First-principles data

| formula | space group | case | theory | remark | result | measured |
|---|---|---|---|---|---|---|
| CsCuC2 | P42/mmc | - | PBEsol | doubtful: two programs disagree under PBEsol | lowest optical phonon frequency at Γ (imaginary shown as negative) 28.46 1/cm | - |
| MgO2 | Pa-3 | - | SevenNet-0 (machine-learned potential) | - | volume per atom 9.8 A^3/atom | - |
| Nb₂W₄C₃Si₃ | P3m1, #156 | - | LDA (VWN) | - | calculated band-gap energy 0.00 eV | - |
| MgCa₂Se₃ | Immm, #71 | - | LAK | - | harmonic mean of the directional hole effective masses 0.501 m0; median optical transition energy 6.543 eV | - |
| CrTiN | P4/nmm, #129 | - | PET-OMat-S (machine-learned potential) | - | lowest optical phonon frequency at Γ (imaginary shown as negative) 177.2 1/cm | - |
| Te₂PtS₆ | C2/m, #12 | - | rev-vdW-DF2 | - | enthalpy of formation -0.15 eV atom⁻¹ | - |
| Sn₅GeSi₃C | Cm, #8 | - | LDA | - | DOS near EF (about ±0.2 eV) 0.045 states/eV per atom | - |
| Ti4TaCo3 | P4/mmm | - | PET-OMat-S (machine-learned potential) | - | volume per atom 14.3 A^3/atom | - |
| HfSSe | P3m1, #156 | -1% (0001) biaxial strain | HSE12s | - | calculated lowest direct bandgap 1.816 eV | - |
| In3PAsSb | Cm | - | PBEsol | - | θD^el 230.1 K | - |
| Y3ZrTi2N6 | C2/m | - | PET-OMAD-S (machine-learned potential) | - | enthalpy of formation -1.87 eV atom⁻¹ | - |
| In₄PAsSb₂ | Cm, #8 | - | LDA | - | enthalpy of formation -0.12 eV atom⁻¹ | - |
| lanthanum arsenate | I4₁/amd, #141 | cell parameters taken from InAsO₄ | PBEsol | - | lowest optical phonon frequency at Γ (imaginary shown as negative) -189.8 1/cm; average high-frequency dielectric constant 3.846; mean long-wavelength refractive index 1.961; optical anisotropy Δn (ne − no) 0.043 | - |
| Ga4Se3Te3 | Cm | - | rVV10 | doubtful: it relaxed to a cell whose proportions differ from the given one's by over 8% | enthalpy of formation -0.28 eV atom⁻¹ | - |
| ZnCaGe | P4/nmm, #129 | - | PBEsol | - | volume per atom 20.4 A^3/atom | - |
| AlGa₂NSb₂ | I4̄m2, #119 | - | HSE06 | - | DOS near EF (about ±0.2 eV) 0.322 states/eV per atom | - |
| Ba4Se3Te | I4/mmm | +0.5% uniaxial strain along [110] | HSE06 | - | calculated lowest direct bandgap 2.642 eV | - |
| Ag₂BaTe₂ | I4/mmm, #139 | - | r2SCAN | - | B0 43 GPa | - |
| CdZn₂BeSeTe₃ | Pm, #6 | - | r2SCAN | - | enthalpy of formation -0.57 eV atom⁻¹ | - |
| NiRu₂W | I4/mmm, #139 | - | HISS | - | volume per atom 13.1 A^3/atom | - |
| Si₂CN₄ | Aea2, #41 | uniaxial [100] strain of -1.2% | r²SCAN+rVV10 | - | calculated lowest direct bandgap 4.915 eV | - |
| Mg5Y | Cmmm | +3.6% shear strain between [001] and [100] | PET-OMAD-S (machine-learned potential) | - | lowest optical phonon frequency at Γ (imaginary shown as negative) 134.4 1/cm | - |
| GeSi₂ | I4₁/amd, #141 | +2.4% (001) biaxial strain | LDA | - | volume per atom 21.1 A^3/atom | - |
| mercurous fluoride | I4/mmm, #139 | - | r²SCAN+rVV10 | - | volume per atom 17.8 A^3/atom | volume = 18.25 Å³/atom (diffraction) |